Task: estimate the DFT (PBE) result for In2GeSiO7 (C2/m) (C2/m order with 100% unlike pairs) (remark: doubtful).
Answer: hole eff. mass (directional harmonic avg.) 4.872 mₑ

Q: What does PBE+D3(BJ) give for ZnSe (P4/nmm) (-3% biaxial strain in the (001) plane)?
A: The total (electronic + ionic) dielectric constant is 11.8.
As measured, unstrained ZnSe (phase not stated) has a static permittivity of 9.1 (single crystal, low frequency, cubic).

Q: What does DFT (PBE) give for Co₃Mn (Pm3̄m) (remark: doubtful)?
A: The magnetic moment is 0.05 μ_B/atom.
Experiment gives Co0.75Mn0.25 (alloy, Fm-3m) a saturation moment per atom of 0.5 μB (magnetisation).

Task: estimate the GFN1-xTB (tight binding) result for Zr2SSe3 (P3m1) (remark: doubtful: it relaxed to a cell whose proportions differ from the given one's by over 8%; without LO-TO splitting).
Answer: ω_max(Γ) 252 cm-1